Calculated properties

TiAl3-type TaNi3
functional: GGA-PBEsol
atomic volume: 11.9 A^3/atom
observed: volume = 12.26 Å³/atom (diffraction)

WC-type NbN, +2% biaxial strain in the (11-20) plane, other dimensions held
functional: PET-OMAD-S (machine-learned potential)
remark: without LO-TO splitting
highest phonon wavenumber at q = 0 (without LO–TO splitting): 489 cm-1

Sr2ZnN2 [No. 139], +0.75% biaxial strain in the (001) plane
functional: TASK
remark: doubtful
reciprocal of the direction-averaged inverse hole effective mass: 0.931 m_0

rutile SnO2 [P42/mnm], -1% uniaxial strain along [001]
functional: AM05
remark: without LO-TO splitting
highest phonon wavenumber at q = 0 (without LO–TO splitting): 718 cm-1
observed: unstrained SnO2 (rutile, P42/mnm): highest zone-centre phonon = 779.2 cm⁻¹ (powder, Raman)